Simulation summary

Li3YPdBi2 (space group R3m) by HSE06 → calculated smallest direct gap 0.51 eV
lithium strontium germanide Li2SrGe (space group Pmmn) by HSE06 → heat of formation -0.46 eV per atom
barium bismuth magnesium oxide Ba2BiMgO6 (space group Fm-3m) by r²SCAN, for the best-conducting or the mean polarisation → ħω_p of the lowest plasmon (most conductive polarisation or polarisation average) 1.23 eV
sodium gallium nitride Na8Ga26N25 (space group P3m1), wavelength: 633, thickness: 10 by r2SCAN → variation of reflectance R with polarisation at 633 nm 8 points, spectrally averaged (400–700 nm) volume-normalised absorption of a small nanosphere in water 9.7 μm² per μm³, spectrally averaged (700–1350 nm) volume-normalised absorption of a small nanosphere in water 33.1 μm² per μm³, mean imaginary relative permittivity ε″ due to interband transitions in the 800–2500 nm range 10.6
CaLaO(BO3) (space group Pmm2) by r2SCAN → mass density 4.23 g/cm3, energy above the lowest-energy combination of other phases 321 meV atom⁻¹, E_coh per atom 6.37 eV per atom
lithium tin telluride Li2SnTe2 (space group P-3m1) by HSE06 → calculated smallest direct gap 1.15 eV
PbSnS3 (space group Pnma) by HSE06+D3 → calculated smallest direct gap 1.50 eV, mass density 6.30 g/cm3, energy above the lowest-energy combination of other phases -24 meV atom⁻¹ [measured: band gap 1.05 eV (orthorhombic), density 5.96 g/cm³ (orthorhombic)]
Hg2GeTe4 (space group I-4) by r²SCAN+rVV10 → min ω_opt(Γ) 32 cm-1, frequency of the highest optical mode at the Γ point (LO–TO splitting included) 238 cm-1
L10 ZrHg (space group P4/mmm) by PBEsol → heat of formation -0.31 eV per atom
tantalum iron arsenide TaFeAs (space group F-43m) by r2SCAN → heat of formation -0.37 eV per atom
potassium platinum iodide K2PtI6 (space group Fm-3m) by r²SCAN+rVV10 → magnetic moment per atom 0.00 μB/atom
CaLu2S4 (space group C2/m) by r2SCAN → atomic volume 24.5 Å³/atom [measured: CaLu2S4 (Pnma): volume 22.62 Å³/atom (diffraction)]
CsIClF (space group R3m) by r2SCAN → magnetic moment per atom 0.00 μB/atom
BaMgIn3 (space group I-4m2) by PBEsol → mass density 5.89 g/cm3, total density of states (TDOS) at EF 0.33 per eV per atom
Pb2Cs3I2Cl5 (space group I4/mmm) by r²SCAN+rVV10 → mass density 4.37 g/cm3, energy above the lowest-energy combination of other phases 7 meV atom⁻¹, E_coh per atom 3.24 eV per atom
α-HgS by r²SCAN+rVV10 → heat of formation -0.24 eV per atom [measured: formation enthalpy -13.9 kcal/mol (cinnabar (red))]
tantalum molybdenum sulfide TaMoS (space group P4/nmm) by r2SCAN → atomic volume 17.2 Å³/atom
magnesium nickel boride MgNiB (space group Pnma) by r2SCAN → solar-weighted absorptance of a planar surface 36 %, plasmonic quality factor −ε1/ε2 at 250 nm 0.32, reflectance (250 nm) 46 %, daylight transmittance at a film thickness of 10 nm 27 %, variation of reflectance R with polarisation at 250 nm 20 points, second-largest principal plasma energy ħω_p as a fraction of the largest 0.63
Tm2AgIn (space group P4/mmm) by r2SCAN (remark: 4f levels left out) → calculated electronic band gap 0.00 eV
phosgenite (Pb2CO3Cl2) by r²SCAN+rVV10 → magnetic moment per atom 0.00 μB/atom
LiSrP (space group P-6m2) by HSE06 → heat of formation -1.01 eV per atom
barium europium sulfide Ba2EuS6 (space group C2) by r2SCAN → mass density 4.40 g/cm3, energy above the lowest-energy combination of other phases 89 meV atom⁻¹, E_coh per atom 4.27 eV per atom
La2O2(SO4) (space group C2/c) by r2SCAN → mass density 5.44 g/cm3, energy above the lowest-energy combination of other phases -121 meV atom⁻¹, E_coh per atom 6.05 eV per atom [measured: density 5.56 g/cm³ (directly measured, not X-ray density)]
thallium barium molybdenum oxide Tl2BaMo2O8 (space group R-3m) by r2SCAN → DOS effective mass of electrons mde 7.60 m₀, minimum directional electron effective mass 2.52 m₀, electron effective mass in the heaviest direction 2.56 m₀, interband spacing to the next-higher band at the electron band edge 0.20 eV, valence-band DOS effective mass 2.55 m₀, lowest hole effective mass in any crystal direction 1.09 m₀
intermetallic LiYIn2 (space group Cmcm) by PBEsol → atomic volume 22.4 Å³/atom
intermetallic LiPdGa2 (space group Fm-3m) by r2SCAN → mass density 7.37 g/cm3, energy above the lowest-energy combination of other phases 8 meV atom⁻¹, E_coh per atom 3.36 eV per atom, total density of states (TDOS) at EF 0.20 per eV per atom
layered LiCoO2 (space group R-3m), temperature: 300 by r²SCAN+U → r2SCAN+U Boltzmann-transport lattice thermal conductivity κl along the highest-κ direction at 300 K 41.23 W m⁻¹ K⁻¹, lattice thermal conductivity along the least conductive direction at 300 K (r2SCAN+U) 8.49 W m⁻¹ K⁻¹, maximum-to-minimum directional phonon thermal conductivity ratio at 300 K from r²SCAN+U 4.9, r2SCAN+U BTE mean phonon thermal conductivity at 300 K neglecting phonon-isotope scattering 30.75 W m⁻¹ K⁻¹, mean relative phonon linewidth at 300 K (r2SCAN+U) 1.4 %, proportion of κ_lat due to intermode phonon tunnelling at 300 K (Boltzmann transport, r²SCAN+U) 1 %
HgSO4 (space group Pmn2_1) by r2SCAN → high-frequency relative permittivity 3.58
SiP4S4 (space group P-4) by optB86b-vdW → heat of formation -0.18 eV per atom
NbOCl3 (space group P-42_1m) by r²SCAN+rVV10 → atomic volume 22.8 Å³/atom [measured: volume 23.43 Å³/atom (diffraction)]
aluminum bromide AlBr3 (space group R-3) by HSE06+D3 → heat of formation -1.22 eV per atom [measured: AlBr3 (P21/c): formation enthalpy -125.8 kcal/mol, or -1.364 eV/atom (298 K)]
strontium lanthanum tantalum nitride SrLaTa2N5 (space group P4/mmm) by PBEsol → mass density 8.56 g/cm3, total density of states (TDOS) at EF 0.13 per eV per atom